First-principles data

crystal & space group & case & theory & remark & result & experiment \\
\hline
AlIn2Sb3 & P-3m1 & - & PBEsol & - & formation energy 0.0 eV atom⁻¹ & - \\
Bi5Sb3 & R3m & +1.6% uniaxial strain along [11-20], other dimensions held & r²SCAN & - & mean nearest-neighbor separation 3.015 Å; distance from antimony to the closest atom in its first coordination shell 3.006 Å; longest Sb–neighbour distance in the first coordination sphere 3.018 Å & - \\
Na3YF6 & Fm-3m & - & GW (G₀W₀@PBEsol) & - & calculated band gap E_g 9.1 eV & - \\
CuAu-I-type IrMn & - & - & LDA & - & magnetic moment 0.0 Bohr magnetons per atom & - \\
CdCl4Hg & C2/m & - & PET-MAD-S 1.6+D3(BJ) (machine-learned potential) & - & volume per atom 25 A^3/atom & - \\
C4GeSn5 & R3m & at 10 GPa & PBEsol & - & unit-cell parameter a 3.524 Å; unit-cell edge length c 46.08 Å; theoretical density 7.179 g/cm^3; mean nearest-neighbor separation 2.178 Å; distance from tin to the closest atom in its first coordination shell 2.132 Å; longest Sn–neighbour distance in the first coordination sphere 2.150 Å & - \\
O6PbSr2Ti & Fm-3m & - & PBE & doubtful: it includes the strain energy of another functional's geometry & formation energy -2.3 eV atom⁻¹ & - \\
dichromium pentafluoride & C2/c & -0.75% uniaxial strain along [010] & PBE & - & longest Cr–neighbour distance in the first coordination sphere 1.988 Å; average lateral strain 0.011 % & - \\
Hf3Se5Te & - & nanosheet, -1.6% uniaxial strain along a shortest lattice vector & LDA & - & EA 5.2 eV & - \\
GeO4Si & P21/c & +1% uniaxial strain along [100], other dimensions held & HSE06@PBE & - & calculated band gap E_g 4.6 eV & - \\
cubic BaTiO3 & Pm-3m & +2.4% biaxial strain in the (001) plane & PW91 & doubtful & hole conductivity effective mass (directional harmonic mean) 1.216 m_0 & - \\
AuAgTe4 & P2/c & +0.75% uniaxial strain along [010] & r²SCAN & - & unit-cell parameter a 8.989 Å; b lattice parameter 4.652 Å; unit-cell edge length c 10.22 Å; theoretical density 7.630 g/cm^3; mean nearest-neighbor separation 2.711 Å; distance from tellurium to the closest atom in its first coordination shell 2.686 Å & AuAgTe4 (P2/c): b = 4.478 Å (X-ray structure refinement, on the paper's own axes); unstrained AuAgTe4 (sylvanite, P2/c): density 8 g/cm³ \\
lutetium disilicate & C2/m & +3% biaxial strain in the (001) plane, other dimensions held & optB88-vdW & - & effective mass of electrons 0.47 m_0 & - \\
Na2CdCrF7 & Ima2 & - & PBE+U & - & magnetic moment 0.3 Bohr magnetons per atom & - \\
triiron silicide & P63/mmc & - & MACE-MPA-0 (machine-learned potential) & - & formation energy -0.2 eV atom⁻¹ & Fe3Si (Fm-3m): formation enthalpy -103.2 kJ/mol, or -0.2674 eV/atom (298 K, calorimetry by Sommer) \\
INaO6Pb2 & Fm-3m & - & PBE & - & formation energy -0.9 eV atom⁻¹ & - \\